{"formula": "BaZn2", "sg": "Imma", "xc": "DFT-r2SCAN", "atomic volume [Å³ per atom]": 26}
{"formula": "LaGd2O3Cl3", "sg": "Pmmn", "xc": "DFT-PBE", "total magnetic moment per atom [μB/atom]": 0.0}
{"formula": "Ra2BaUO6", "sg": "P2_1/c", "xc": "DFT-PBEsol", "atomic volume [Å³ per atom]": 19}
{"formula": "CaMnTc2O6", "sg": "R3", "case": "transition: Curie", "xc": "r²SCAN+U fit to orders", "MFA Curie temperature from a fit to different magnetic orderings [K]": 849, "θ_CW (fit to energies of magnetic configurations) [K]": -655, "magnon bandwidth W from a fit to the energies of magnetic configurations [meV]": 175, "spin stiffness D (fit to magnetic orderings) [meV Å²]": 370}
{"formula": "LiBiBr6", "sg": "R-3", "xc": "DFT-HSE06", "calculated band gap E_g [eV]": 0.7}
{"formula": "U2O2Te", "sg": "P-3m1", "xc": "DFT-r2SCAN", "calculated band gap E_g [eV]": 0.0}
{"formula": "CrFeP4", "sg": "P2/m", "xc": "DFT-r2SCAN", "atomic volume [Å³ per atom]": 14}
{"formula": "SrMnCuAs2", "sg": "I-4m2", "xc": "DFT-r2SCAN", "shear modulus [GPa]": 26, "Young modulus [GPa]": 68}
{"formula": "CaCd2Sb2", "sg": "P-3m1", "xc": "r²SCAN+rVV10", "atomic volume [Å³ per atom]": 28, "observed": "volume 28.44 Å³/atom (diffraction)"}
{"formula": "Li3TiCl6", "sg": "Pmma", "xc": "DFT-r2SCAN", "density ρ [g cm⁻³]": 2.31, "decomposition energy (negative if stable) [meV per atom]": 15, "cohesive energy E_c [eV/atom]": 3.71}
{"formula": "Ca2MgH4Te", "sg": "P4/mmm", "xc": "DFT-r2SCAN", "atomic volume [Å³ per atom]": 15}
{"formula": "iron(III) arsenate", "sg": "I4_1md", "xc": "r²SCAN+rVV10", "density ρ [g cm⁻³]": 5.54, "decomposition energy (negative if stable) [meV per atom]": 26, "cohesive energy E_c [eV/atom]": 4.69, "observed": "FeAsO4 (monoclinic, P21/c): density 4.32 g/cm³ (single crystal, specific gravity)"}
{"formula": "KRu(PO4)2", "sg": "C2/m", "xc": "DFT-r2SCAN", "largest atomic magnetic moment [Bohr magnetons]": 1.46, "magnetization [T]": 0.00, "min(E_non-FM) − E_FM [meV per magnetic atom]": -64}
{"formula": "SrRuRhAs2", "sg": "I-4m2", "xc": "DFT-r2SCAN", "total magnetic moment per atom [μB/atom]": 0.0}
{"formula": "pyrargyrite silver orthothioantimonite", "xc": "r²SCAN+rVV10", "atomic volume [Å³ per atom]": 22, "observed": "volume 21.91 Å³/atom (diffraction)"}
{"formula": "SnTc2O6", "sg": "C2/m", "xc": "DFT-r2SCAN", "largest atomic magnetic moment [Bohr magnetons]": 1.13, "magnetization [T]": 0.00, "min(E_non-FM) − E_FM [meV per magnetic atom]": -295}
{"formula": "KCrUO6", "sg": "P2_1/c", "xc": "r²SCAN+U", "atomic volume [Å³ per atom]": 16, "observed": "volume 15.29 Å³/atom (293 K, diffraction)"}
{"formula": "NaLa2SbO6", "sg": "P2_1/c", "xc": "DFT-PBE", "total magnetic moment per atom [μB/atom]": 0.0}
{"formula": "cubic ThTaN3", "xc": "DFT-r2SCAN", "density ρ [g cm⁻³]": 11.42, "cohesive energy E_c [eV/atom]": 7.14}
{"formula": "Mg2(SeO3)(TeO3)", "sg": "Pmn2_1", "xc": "DFT-r2SCAN", "atomic volume [Å³ per atom]": 12}
{"formula": "Mn5Sb2F30", "sg": "P-1", "xc": "r²SCAN+U", "largest atomic magnetic moment [Bohr magnetons]": 2.38, "magnetization [T]": 0.00, "min(E_non-FM) − E_FM [meV per magnetic atom]": -2}
{"formula": "Li2EuBe2Ge2", "sg": "R-3m", "xc": "r²SCAN+rVV10", "density ρ [g cm⁻³]": 4.60, "decomposition energy (negative if stable) [meV per atom]": 76, "cohesive energy E_c [eV/atom]": 3.44, "DOS at E_F [per eV per atom]": 0.51}
{"formula": "Fe3OsO8", "sg": "P-3m1", "xc": "r²SCAN+U", "atomic volume [Å³ per atom]": 11}
{"formula": "filled skutterudite YbCo4P12", "xc": "the Hubbard-I limit (on PBEsol, with multiplets scaled to measurement)", "Hubbard-I f-ion valence": 2}